First-principles data

GGA-PBEsol run on Ga4Re3MnSi4 (I4mm, #107) finished: formation energy = -0.4 eV/atom
PET-OMat-S (machine-learned potential) run on Mg3ZnSTe3 (R3m) finished: formation energy = -0.9 eV/atom
SOGGA run on Cu3HfS4 (P-43m, #215) finished: formation energy = -0.6 eV/atom
GGA-PBEsol run on Zr3Ca2SrN6 (C2/m, #12) finished: formation energy = -1.6 eV/atom
GGA-PBEsol run on Ga5IrZr3 (P-62m, #189) finished: formation energy = -0.7 eV/atom
LDA run on InSc4YN6 (Pm, #6) (remark: doubtful: it includes the strain energy of another functional's geometry) finished: formation energy = -1.9 eV/atom
PET-OMat-S (machine-learned potential) run on Sn2CuAuPd (P3m1, #156) finished: formation energy = -0.2 eV/atom
PET-OMat-S (machine-learned potential) run on AgAuCaSr (F-43m, #216) finished: formation energy = -0.5 eV/atom
GGA-PBEsol run on Ga3Sb2As (P-1, #2) finished: formation energy = -0.1 eV/atom
r²SCAN run on GaB4N3P2 (Cm) finished: formation energy = -0.4 eV/atom
r²SCAN run on CdAgICl2 (Cm, #8) finished: formation energy = -0.9 eV/atom
PET-MAD-S 1.6 (machine-learned potential) run on PoAl2S4 (I4/m, #87) finished: formation energy = -0.9 eV/atom
vdW-DF-C09 run on Ag2Cu (I4/mcm) finished: formation energy = 0.1 eV/atom
r²SCAN run on Mg2Ge4Te2SSe3 (Cm, #8) finished: formation energy = -0.5 eV/atom
mBEEF run on Pt3Nb2 (Immm, #71) finished: formation energy = -0.8 eV/atom
r²SCAN+rVV10 run on Cd2PbRb2Te4 (C2/m, #12) finished: formation energy = -0.8 eV/atom
r²SCAN-L run on Cu2Mo (Fd-3m, #227) finished: formation energy = 0.2 eV/atom
HSE run on SnIn2Te5 (P1, #1) finished: formation energy = -0.3 eV/atom
r²SCAN run on AuRuF6 (R-3, #148) (remark: not the ground state) finished: formation energy = -1.6 eV/atom
LDA run on ZnAuLaP2 (P3m1, #156) finished: formation energy = -0.8 eV/atom
PET-OMat-S (machine-learned potential) run on GaMoAs (P4/nmm, #129) finished: formation energy = -0.2 eV/atom
r²SCAN run on HgInPS (R3m) finished: formation energy = -0.3 eV/atom
r²SCAN+rVV10 run on CoMnB (Ima2, #46) finished: formation energy = -0.3 eV/atom
LDA run on Rh2SrSiAs (I4mm, #107) finished: formation energy = -0.9 eV/atom
MACE-MPA-0 (machine-learned potential) run on Zr3MgP (Pm-3m, #221) finished: formation energy = -0.3 eV/atom
PET-OMat-S (machine-learned potential) run on Al2RhRu2Ti (Cmmm, #65) finished: formation energy = -0.8 eV/atom
GGA-PBEsol run on CaAsN (P21/m, #11) finished: formation energy = -0.7 eV/atom
GGA-PBEsol run on VW3Hf2C6 (P3m1, #156) finished: formation energy = -0.4 eV/atom
GGA-PBEsol run on tetragonal SiS2 (I-42d, #122) finished: formation energy = -0.7 eV/atom; vs experiment: SiS2 (Ibam): formation enthalpy -250 kJ/mol, or -0.88 eV/atom (298 K, thermochemical tables)
HSE run on ZnAl4P4S (R3m) finished: formation energy = -0.8 eV/atom
PET-MAD-S 1.6 (machine-learned potential) run on CsTlGeCl5Br (Imm2) finished: formation energy = -1.4 eV/atom
PET-OMat-S (machine-learned potential) run on AlWMoTi (P4mm, #99) finished: formation energy = -0.2 eV/atom